DFT results

Within r2SCAN, the (1 0 2) surface plane of HgBeS2 in #122 is found to have a surface energy σ of 0.41 J/m2. The (20-1) surface of Ti6TaRe2 in C2/m was studied in r2SCAN, where its surface energy σ equals 2.32 J/m2. MgV8O20 in Pm was studied in r²SCAN+rVV10 (remark: the magnetic order is undecided), where its max. atomic moment equals 0.40 Bohr magnetons, its saturation magnetisation μ_0M_s equals 0.07 T, its Fermi-level spin polarization magnitude equals 100 % and its min(E_non-FM) − E_FM equals 0.0 meV per magnetic atom. The (010) surface of CrB-type NbB in Cmcm was studied in RPBE, where its nitrogen adsorption energy calculated with the RPBE functional equals -2.34 eV. Within r2SCAN, Mg2InAsN4 in #31 is found to have a STH level depth of 0.65 eV and a hole self-trapping energy of 0.15 eV. Ti4CoN2 in #63 was studied in r²SCAN+rVV10, where its density equals 5.69 g/cc, its E_hull (compound itself excluded from the hull) equals 21 meV atom⁻¹, its cohesive energy per atom equals 6.22 eV/atom and its total density of states (TDOS) at E_F equals 0.41 per eV per atom. An interstitial carbon atom in Ta3W in #71 was studied in r2SCAN, where its relaxation volume Ω_rel of an interstitial carbon atom equals 7.4 Å3 and its C-induced change in net cell magnetic moment (one atom added) equals 0.00 Bohr magnetons. Rb2HgO2 in #139 was studied in r2SCAN, where its calculated direct band gap equals 2.62 eV. Cu2ZnSnTe2Se2 in C2 was studied in r²SCANh, where its calculated direct band gap equals 0.60 eV, its density equals 5.85 g/cc and its E_hull (compound itself excluded from the hull) equals 26 meV atom⁻¹. The (0001) surface plane of 1T-platinum(IV) sulfide in #164 was studied in r²SCAN+D4, where its ionization potential (IP) equals 5.91 eV. Within r2SCAN, the (110) surface of VGe in P213 is found to have a workfunction of 4.80 eV. In experiments on InNbO4 (P2/c), the volume is 11.96 Å³/atom (diffraction). Within r²SCAN+rVV10, InNbO4 in P2/c is found to have a volume per atom of 12.0 Å³ per atom. Y2MnS4 in Cmc21 was studied in r²SCAN+rVV10, where its K_0 equals 78 GPa. An aluminum atom occupying a silicon lattice site in pyrochlore-type scandium pyrosilicate was studied in r²SCAN, against HSE06's band edges, where its acceptor ionization energy equals 0.80 eV, its deepest defect level measured from the nearest band edge equals 0.80 eV, its peak emission energy E_em of the defect equals 3.69 eV and its classical energy barrier to non-radiative capture at the defect equals 2.86 eV. Within r2SCAN, Sc2Rh3Au3 in Pmmm is found to have a volume per atom of 16.1 Å³ per atom. WRu3 in #194 was studied in r2SCAN, where its modulus of rigidity (G) equals 173 GPa and its E-modulus equals 443 GPa. MgIn2S4 (magnesium thioindate) in #227 was studied in r2SCAN, where its K_0 equals 73 GPa. Within r2SCAN, trirutile Cr2WO6 is found to have a modulus of rigidity (G) of 114 GPa and an E-modulus of 295 GPa. In the lab, ThAl3 (P63/mmc) shows a density of 6.141 g/cm³ (X-ray density). Within r2SCAN, ThAl3 in P63/mmc is found to have a density of 6.13 g/cc, an E_hull (compound itself excluded from the hull) of -35 meV atom⁻¹, a cohesive energy per atom of 4.61 eV/atom and a total density of states (TDOS) at E_F of 0.55 per eV per atom. Sr2Hf7O16 in R-3 was studied in r2SCAN, where its formation enthalpy equals -3.77 eV/atom. Within r2SCAN, ScMgCo4B4 in #65 is found to have a magnetic moment per atom of 0.00 Bohr magnetons per atom. Within r2SCAN, Sc2Si3O9 in #193 is found to have a volume per atom of 12.0 Å³ per atom. Within r2SCAN, the (110) surface of KNa2CuO2 in I4mm is found to have an ionization potential (IP) of 1.88 eV. Within r2SCAN, HfSiTe4 in Cmc21 is found to have an electron density-of-states effective mass of 0.88 m0, a density of states effective mass of holes m_dh of 0.63 m0, an average effective mass of holes with the r²SCAN functional of 0.57 m0, a minimum CB to CB+1 separation ΔE_min around the CBM of 0.00 eV, a lightest principal electron mass of 0.36 m0 and an electron effective mass in the heaviest direction of 0.58 m0.